Calculated properties

compound	symmetry	case	functional	remark	highest zone-center phonon [cm-1]	lab value
Cd2Ga2S5	P-3m1, No. 164	on the lattice of Mg2Ga2S5	r2SCAN+D3(BJ)	without LO-TO splitting	478	-
Sr2Bi2O7	Imma, No. 74	-	r2SCAN	without LO-TO splitting	681	-
Ba4N2HCl	R-3m, No. 166	-	r2SCAN	without LO-TO splitting	734	-
RhBiSe	P213, No. 198	at 10 GPa	r2SCAN	without LO-TO splitting	254	-
Zn6S4SeTe	P3m1, No. 156	-	Stillinger-Weber (force field)	without LO-TO splitting	453	-
ordered Hg0.2Zn0.8Te	I-4m2, No. 119	+2.4% shear strain between [100] and [001]	r2SCAN	without LO-TO splitting	194	-
ordered Ga0.2In0.8As0.6P0.4	R3m, No. 160	at 1 GPa	PBEsol	without LO-TO splitting	325	-
CrB-type scandium monosilicide	Cmcm, No. 63	-	LDA	without LO-TO splitting	401	-
CdSnZn2Te4	I-4, No. 82	-	PET-OMat-S (machine-learned potential)	without LO-TO splitting	160	-
ordered CdSe0.5S0.25Te0.25	Pm, No. 6	-	r2SCAN	without LO-TO splitting	255	-
FeCoAl2	Fm-3m, No. 225	at 10 GPa	PET-OMAD-S (machine-learned potential)	without LO-TO splitting	394	-
Ba2LaTaSe6	R-3, No. 148	-	r2SCAN+D3(BJ)-ATM	without LO-TO splitting	254	-
YAgZn2	Fm-3m, No. 225	-	PBEsol	without LO-TO splitting	205	-
Zr2N	R-3m	-	HSE06	without LO-TO splitting	545	-
ordered Si0.5Ge0.5	P-6m2, No. 187	+1.2% shear strain between [0001] and [11-20]	GFN1-xTB (tight binding)	without LO-TO splitting	371	Si0.5Ge0.5 (diamond-type random alloy, Fd-3m): highest zone-centre phonon = 490 cm⁻¹ (film, 300 K, Raman scattering)
Ba2IrZnO6	Fm-3m, No. 225	+2% biaxial strain in the (001) plane	PBEsol	not the ground state; without LO-TO splitting	723	-
Sc6CoNi3Zn2	I4mm, No. 107	-	r2SCAN	without LO-TO splitting	274	-
Pb3Ge7	R3m, No. 160	-	PBEsol	without LO-TO splitting	280	-
vanadium aluminium carbide MAX phase	P63/mmc, No. 194	-1.5% biaxial strain in the (11-20) plane, other dimensions held	PBEsol	without LO-TO splitting	750	-
ZrMoS4	Pmmn, No. 59	+1.2% uniaxial strain along [100]	GFN1-xTB (tight binding)	doubtful: it relaxed to a cell whose proportions differ from the given one's by over 8%; without LO-TO splitting	337	-
CuAl5	C2/m, No. 12	-	EAM (force field)	without LO-TO splitting	311	-
dinickel boride	I4/mcm, No. 140	-	PET-OMAD-S (machine-learned potential)	without LO-TO splitting	495	-
MnPt2Ni2	C2/m, No. 12	-	r2SCAN	not the ground state; without LO-TO splitting	243	-
elemental silicon	Ia-3, No. 206	at 2 GPa	SG4	without LO-TO splitting	495	Si (diamond cubic, Fd-3m) at ambient pressure: highest zone-centre phonon = 520 cm⁻¹ (single crystal, micro-Raman)